DFT results

At the PET-OMAD-S (machine-learned potential) level, PtTe3 [P4/mmm] shows a bulk elastic modulus of 88 GPa.
According to r2SCAN+rVV10, monoclinic K1 La1 Rb1 S1 Te3 Y1 [Pm] has an atomic volume of 35.5 Å³ per atom.
At the HSE06 hybrid DFT level, orthorhombic Ba4 P2 S1 [Cmce] shows a mass density of 3.962 g/cm^3, an average nearest-neighbor distance of 3.045 Å, a cell length a of 7.850 Å, a lattice constant b of 16.71 Å, a lattice parameter c of 8.224 Å and a mean bond length at the S site for 6-fold coordination of 3.049 Å.
At the PET-OMat-S (machine-learned potential) level, trigonal Al2 In1 Pt9 [P-3m1] shows an atomic volume of 15.6 Å³ per atom.
At the r2SCAN meta-GGA level, ceria (cerium(IV) oxide) ((110) in-plane biaxial strain of -4.5%, no out-of-plane cell relaxation) shows an average nearest-neighbor distance of 2.257 Å, a shortest O–neighbor distance in the first coordination shell of 2.257 Å and a longest O–neighbour distance in the first coordination sphere of 2.312 Å.
Experimentally, LiNbO3 (R-3) has a highest zone-centre phonon of 738 cm⁻¹ (powder, Raman scattering). According to r2SCAN meta-GGA, tetragonal LN (LiNbO₃) [P4mm] (remark: without LO-TO splitting) has a highest optical phonon frequency at Γ of 776 1/cm.
According to GLLB-SC, triclinic ordered GaSe₁.₇₅S₀.₂₅ [P1] has an average electron effective mass of 0.26 mₑ.
At the SevenNet-l3i5 (machine-learned potential) level, orthorhombic O4 Zn2 Zr1 [Pbam] (remark: without LO-TO splitting) shows a highest optical phonon frequency at Γ of 642 1/cm.
At the r2SCAN+D3(BJ) level, trigonal Ga2 Mg2 S3 Te2 [P-3m1] shows a formation enthalpy of -1.07 eV atom⁻¹.
At the r2SCAN+SOC level, hexagonal tungsten monocarbide [P-6m2] shows a density of electronic states g(E) within roughly 0.2 eV on either side of the Fermi level of 0.133 states/eV per atom.
Experiment gives unstrained ZrS (P4/nmm) a volume of 19.88 Å³/atom (diffraction). According to HSE06 hybrid DFT, WC-type zirconium monosulfide (-1% equibiaxial strain in (10-10)) has an atomic volume of 17.4 Å³ per atom.
At the r2SCAN+rVV10 level, monoclinic Se6 Sn2 Zr1 [C2/m] shows a formation enthalpy of -0.78 eV atom⁻¹.
At the rev-vdW-DF2 level, monoclinic Ba2 Ca1 Mg1 Se6 Zn2 [C2/m] (remark: doubtful: it includes the strain energy of another functional's geometry) shows a formation enthalpy of -1.50 eV atom⁻¹.
At the DFT (PBEsol) level, tetragonal Al1 Mn1 Si1 [I4/mmm] (with the lattice vectors of MnGaSi) shows a density of electronic states g(E) within roughly 0.2 eV on either side of the Fermi level of 0.710 states/eV per atom.
At the SevenNet-0+D3(BJ) (machine-learned potential) level, Cd2HgBe2Se5 [R3m] (remark: without LO-TO splitting) shows a highest optical phonon frequency at Γ of 492 1/cm.
In the lab, SrHfO3 (Pnma) shows a formation enthalpy of -1784 kJ/mol (298 K, Kubaschewski's thermochemical tables). According to DFT-LDA, SrHfO3 [R-3] (remark: doubtful: it includes the strain energy of another functional's geometry) has a formation enthalpy of -3.72 eV atom⁻¹.
At the r2SCAN meta-GGA level, SrCu2SiS3Se [P1] (+1.6% biaxial strain in the (001) plane) shows a total (electronic + ionic) dielectric constant of 10.5.
According to r2SCAN+D3(BJ), Ca4I5Cl3 [Cm] has a mean bond length at the I site for 3-fold coordination of 3.116 Å and a mean bond length at the Cl site for 3-fold coordination of 2.772 Å.
According to DFT (PBEsol), monoclinic Al2 Ga4 N4 P1 Sb1 [Cm] (+3% equibiaxial strain in (100)) (remark: without LO-TO splitting) has a highest optical phonon frequency at Γ of 592 1/cm.
According to r2SCAN meta-GGA, SrPbCdO2ICl [Cm] has a theoretical band gap of 3.19 eV.
At the HLE17 level, orthorhombic ordered In₀.₆Ga₀.₂Al₀.₂As [Imm2] (with the lattice vectors of In₃GaAlP₅) shows a theoretical minimum direct energy gap of 0.961 eV.
At the MACE-MPA-0 (machine-learned potential) level, rhombohedral As3 Cd1 O6 Tl1 [R3] shows an atomic volume of 20.8 Å³ per atom.
According to r2SCAN meta-GGA, cubic Ba2 Nb1 O6 Zr1 [Fm-3m] (pressure: 2 GPa) has a cell length a of 8.272 Å, a mass density of 6.510 g/cm^3, an average nearest-neighbor distance of 2.216 Å, a shortest Zr–neighbor distance in the first coordination shell of 2.108 Å, a longest Zr–neighbour distance in the first coordination sphere of 2.108 Å and a change in cell volume of -1.115 %.
According to DFT (PBEsol), MoNiSn [P63/mmc] has an in-plane ρλ product of 9.958 10⁻¹⁶ Ω m², an out-of-plane (c-axis) ρλ product of 8.817 10⁻¹⁶ Ω m², a Poisson's ratio (Voigt–Reuss–Hill average) of 0.331, a longitudinal wave speed c_L in a polycrystal of 5.444 km/s, a polycrystalline transverse sound velocity of 2.735 km/s and a θ_D from elastic constants of 369.2 K.